Computed values

* D022 TiAl₃ (space group I4/mmm, no. 139), uniaxial [001] strain of -0.8%: PBEsol resistivity times mean free path, ρλ (in the basal plane) 13.92 10⁻¹⁶ Ω m², resistivity times mean free path, ρλ (along c) 14.90 10⁻¹⁶ Ω m², energy relative to the unstrained cell 0.779 meV/atom, uniaxial stress, positive in tension -1.760 GPa
* Y₂O₃ (space group P-3m1, no. 164), lattice fixed to that of La₂O₃: HSE06 calculated smallest direct gap 5.015 eV [expt.: unstrained Y2O3 (Ia-3): band gap 5.6 eV (approximate value)]
* Ti (space group P6/mmm), at 6 GPa: PBEsol calculated band gap 0.00 eV [expt.: Ti (P63/mmc) at ambient pressure: band gap 0 eV (a metal, no gap)]
* 2H-LiNbS₂ (space group P6₃/mmc, no. 194), uniaxial [0001] strain of -1.5%: PBEsol energy relative to the unstrained cell 1.560 meV/atom, uniaxial stress, positive in tension -1.926 GPa